DFT results

We ran rVV10 on krypton in Fm-3m, no. 225 (biaxial ε_∥ = +1%, (111) plane) and found that its energy relative to the unstrained cell is -0.007 meV/atom and its mean in-plane stress, positive in tension is 0.116 GPa.
When K3NaNb4O12 in Im-3m is calculated with HSE06 hybrid DFT, the theoretical band gap is 2.8 eV.
We ran PET-OMat-S (machine-learned potential) on cubic Laves phase uranium dialuminide (+0.8% strain applied along the [001] axis) and found that its volume is 19 Å³/atom.
We ran PET-OMat-S (machine-learned potential) on ordered Zr0.5Ti0.5Co in P4/mmm, no. 123 (P4/mmm ordering, 67% unlike pairs) and found that its bulk modulus is 131 GPa.
When Fr2TeCl6 in Fm-3m, no. 225 is calculated with HSE06 hybrid DFT, the theoretical smallest direct gap is 3.745 eV and the median energy of the optical transitions is 9.017 eV.
We ran B1WC on CaRhO6Br in P312, no. 149 (biaxial ε_∥ = +1.2%, (0001) plane) and found that its theoretical band gap is 2.3 eV.
When Ti2MoSe2Te4 in P3m1, no. 156 is calculated with r2SCAN meta-GGA, the density of states within about 0.2 eV of the Fermi level is 0.238 states/eV per atom.
We ran HSE06 hybrid DFT on Mn6Te5S in R3 (+0.8% uniaxial strain along [11-20]) and found that its volume is 24 Å³/atom.
We ran HSE06 hybrid DFT on magnesium germanium arsenide in I-42d, no. 122 (biaxial ε_∥ = +2.4%, (100) plane) and found that its lattice constant c is 11.37 Å, its density is 4.069 g/cm³, its mean distance to the nearest neighbour is 2.496 Å, its shortest distance from Mg to its first shell of neighbours is 2.629 Å, its longest distance from Mg to its first shell of neighbours is 2.636 Å and its strain normal to the (100) plane is -2.444 %.
We ran PBEsol+SOC on CrCu2ZnN in P4/mmm, no. 123 and found that its density of states within about 0.2 eV of the Fermi level is 0.503 states/eV per atom, its largest spin moment on one atom is 1.410 μB and its largest orbital moment on one atom, in size is 0.011 μB.
We ran HSE06+D3(BJ) on Ti2SnSSe5 in P3m1, no. 156 and found that its theoretical band gap is 0.4 eV.
We ran mBJ on beta-NaFeO2-type zinc germanium nitride and found that its hole mass (harmonic mean over directions) is 0.637 m_e.
We ran r2SCAN meta-GGA on Mo3PtB4 in Pmmm, no. 47 (+1.5% axial strain along [100] at fixed cross-section) and found that its mean distance to the nearest neighbour is 2.078 Å, its shortest distance from Pt to its first shell of neighbours is 2.369 Å and its longest distance from Pt to its first shell of neighbours is 2.369 Å.
When TiPt2SSe5 in P3m1, no. 156 is calculated with v2-sregTM, the density of states within about 0.2 eV of the Fermi level is 0.158 states/eV per atom.
We ran PBEsol+DMFT on SrMnIrAs2 in F222, no. 22 and found that its largest lasting moment of a d shell in the paramagnet is 2.454 μB and its largest instantaneous moment of a d shell is 2.921 μB.
When CaTl2I4 in C2/m, no. 12 is calculated with GW (G₀W₀@r²SCAN), the theoretical band gap is 4.5 eV.
We ran r2SCAN meta-GGA on Ta5Ga3 in I4/mcm, no. 140 and found that its lattice constant a is 10.21 Å, its lattice constant c is 5.096 Å, its density is 13.92 g/cm³ and its mean distance to the nearest neighbour is 2.667 Å. In the lab, it shows a = 10.22, c = 5.112 Å (single crystal, 293 K, single-crystal X-ray diffraction).
We ran DFT (PBEsol) on Zr2Ti2Hg in Cmmm, no. 65 and found that its elastic Debye temperature is 259.6 K.
We ran DFT (PBEsol) on Sn3Cd3Se5Te in P4mm, no. 99 and found that its volume is 25 Å³/atom.
When KBiHf2O6 in Amm2 is calculated with PET-OMat-S (machine-learned potential), the volume is 14 Å³/atom.
When Ca2TiRh3 in R-3m, no. 166 (biaxial ε_∥ = +2.4%, (11-20) plane) is calculated with DFT (PBEsol), the density of states within about 0.2 eV of the Fermi level is 0.864 states/eV per atom, the energy relative to the unstrained cell is 12.19 meV/atom and the mean in-plane stress, positive in tension is 4.646 GPa.
When AuAgIn2 in P3m1, no. 156 is calculated with r²SCAN+rVV10 (remark: doubtful: it includes the strain energy of another functional's geometry), the formation energy is 0.0 eV/atom.
When Ti3TaC3 in Cmcm, no. 63 (biaxial ε_∥ = -1.6%, (010) plane) is calculated with PET-MAD-S 1.6 (machine-learned potential), the volume is 11 Å³/atom.
When Mg2YSbO6 in R3, no. 146 is calculated with SevenNet-0 (machine-learned potential), the shear modulus (Hill average) is 71.28 GPa, the Young's modulus (Hill average) is 183.1 GPa, the elastic constant C11 is 244.0 GPa, the elastic constant C12 is 106.5 GPa, the elastic constant C13 is 89.89 GPa and the elastic constant C33 is 218.9 GPa.